formula, symmetry, case, theory, result, measured
Cd2Mg3S3Se2, Imm2, -, DFT-HSE06, theoretical VBM–CBM gap 2.80 eV, -
B2 NiMn, Pm-3m, +0.8% uniaxial strain along [110], DFT-PBEsol, volume 11.8 Å³ per atom, unstrained NiMn (Pm-3m): volume = 13.23 Å³/atom (diffraction)
Ce3 Co1 Sn1, Pm3̄m, -, DFT-PBEsol, mean density of states in a window of roughly ±0.2 eV centred on EF 3.557 states/eV per atom; spin polarization near the Fermi level 55.54 %; GH 19.12 GPa; VRH Young's modulus 52.27 GPa; c11 78.62 GPa; c12 58.71 GPa, -
BaAs2Te4, R-3m, -, r²SCAN+rVV10, "crystallographic density Dx 5.960 g cm⁻³; mean nearest-neighbor separation 2.998 Å; cell parameter a 4.257 Å; lattice parameter c 42.48 Å; ⟨dNN⟩ (As site, 6-fold coordination) 2.957 Å", -